Calculated properties

When NiPtMg4Li2 (space group R-3m) is calculated with PBE, the density of states within about 0.2 eV of the Fermi energy is 0.420 states/eV per atom.
We ran PBEsol on NbBiBa2O6 (space group P4/mmm) (at 5 GPa) and found that its density of states within about 0.2 eV of the Fermi energy is 0.138 states/eV per atom.
We ran r2SCAN on GaInAsSb (space group R3m) (on the lattice of InGaPSb) and found that its density of states within about 0.2 eV of the Fermi energy is 0.077 states/eV per atom.
We ran PBE on TaTiO4 (space group Cmmm) and found that its density of states within about 0.2 eV of the Fermi energy is 0.536 states/eV per atom, its spin polarization near the Fermi level is 41.29 % and its largest single-site spin moment (m_max) is 0.347 Bohr magnetons.
We ran LDA on an isolated sheet of TiZrWS6 and found that its density of states within about 0.2 eV of the Fermi energy is 0.594 states/eV per atom.
We ran LDA on CoAgTe4 (space group P2/m) (+1.5% biaxial strain in the (001) plane, other dimensions held) and found that its density of states within about 0.2 eV of the Fermi energy is 0.563 states/eV per atom.
We ran optB88-vdW on NiCu2Al (space group P2/m) and found that its density of states within about 0.2 eV of the Fermi energy is 0.434 states/eV per atom and its mean magnitude of the group velocity on the Fermi surface is 5.472 10⁵ m/s.
When Al4TaTi (space group Amm2) (-3% uniaxial strain along [010]) is calculated with r2SCAN, the density of states within about 0.2 eV of the Fermi energy is 0.393 states/eV per atom.
When PtTaSe4 (space group P2/m) (at 6 GPa) is calculated with rVV10, the density of states within about 0.2 eV of the Fermi energy is 0.593 states/eV per atom.
We ran WC on PtIr2TiSi4 (space group Pm) and found that its density of states within about 0.2 eV of the Fermi energy is 0.480 states/eV per atom.
Experiment gives RuTi (Pm-3m) a melting point of 2120 °C (CsCl type). When B2 RuTi (space group Pm-3m) is calculated with PBEsol, the density of states within about 0.2 eV of the Fermi energy is 0.254 states/eV per atom, the mean magnitude of the group velocity on the Fermi surface is 7.363 10⁵ m/s and the melting temperature is 2488 K.
We ran PBEsol on Cu4AuPd3 (space group Pmm2) (-1% uniaxial strain along [001]) (remark: doubtful: the k-mesh, or the interpolation on it, may be too coarse) and found that its density of states within about 0.2 eV of the Fermi energy is 0.414 states/eV per atom.
When MnCo4Ni3 (space group P-4m2) (+1% uniaxial strain along [001]) is calculated with PBEsol, the density of states within about 0.2 eV of the Fermi energy is 1.112 states/eV per atom, the spin polarization near the Fermi level is -47.31 % and the largest single-site spin moment (m_max) is 2.931 Bohr magnetons.
Experimentally, Ni (fcc, Fm-3m) at ambient pressure has an ordered moment of 0.6 μB (for Ni, 0 K, neutron diffraction). We ran AM05 on hexagonal close-packed nickel (at 4.5 GPa) and found that its density of states within about 0.2 eV of the Fermi energy is 1.972 states/eV per atom, its mean magnitude of the group velocity on the Fermi surface is 1.974 10⁵ m/s, its spin polarization near the Fermi level is -82.98 % and its largest single-site spin moment (m_max) is 0.590 Bohr magnetons.
We ran PBE on ordered Pt2Ge0.5Si0.5 (space group P-6m2) (on the lattice of Ni4GeSi) and found that its density of states within about 0.2 eV of the Fermi energy is 0.384 states/eV per atom.
When ZnNa2 (space group I4/mcm) is calculated with revPBE, the density of states within about 0.2 eV of the Fermi energy is 0.415 states/eV per atom.
We ran PBE on cubic CoZrF6 (space group Fm-3m) (remark: not the ground state) and found that its density of states within about 0.2 eV of the Fermi energy is 0.902 states/eV per atom, its spin polarization near the Fermi level is -100 % and its largest single-site spin moment (m_max) is 2.716 Bohr magnetons.
In experiments on Fe3Pt (Pm-3m), the ordered moment is 2.7 μB (for Fe). When L12 Fe3Pt (space group Pm-3m) is calculated with PW91, the density of states within about 0.2 eV of the Fermi energy is 1.178 states/eV per atom, the mean magnitude of the group velocity on the Fermi surface is 3.134 10⁵ m/s, the spin polarization near the Fermi level is -32.04 % and the largest single-site spin moment (m_max) is 2.586 Bohr magnetons.
We ran PBEsol on HfTa2N3 (space group P-3m1) and found that its density of states within about 0.2 eV of the Fermi energy is 0.368 states/eV per atom.
When Al2Ni (space group P-3m1) is calculated with PBE, the density of states within about 0.2 eV of the Fermi energy is 0.385 states/eV per atom and the mean magnitude of the group velocity on the Fermi surface is 6.311 10⁵ m/s.
When AlCu2Ag (space group F-43m) (on the lattice of AgCu2Sn) is calculated with r2SCAN+rVV10, the density of states within about 0.2 eV of the Fermi energy is 0.281 states/eV per atom and the mean magnitude of the group velocity on the Fermi surface is 12.46 10⁵ m/s.
When SnNb2CGe2 (space group I-4m2) is calculated with AM05 (remark: doubtful), the density of states within about 0.2 eV of the Fermi energy is 0.469 states/eV per atom.
We ran LDA on TaVCo4 (space group F-43m) (-3.6% uniaxial strain along [001]) and found that its density of states within about 0.2 eV of the Fermi energy is 1.733 states/eV per atom and its largest single-site spin moment (m_max) is 0.000 Bohr magnetons.
We ran r2SCAN on ordered Hf0.8Zr0.2N (space group I4/m) (-1.6% biaxial strain in the (001) plane) and found that its density of states within about 0.2 eV of the Fermi energy is 0.285 states/eV per atom, its energy relative to the unstrained structure is 13.73 meV per atom and its mean in-plane stress (negative in compression) is -12.27 GPa.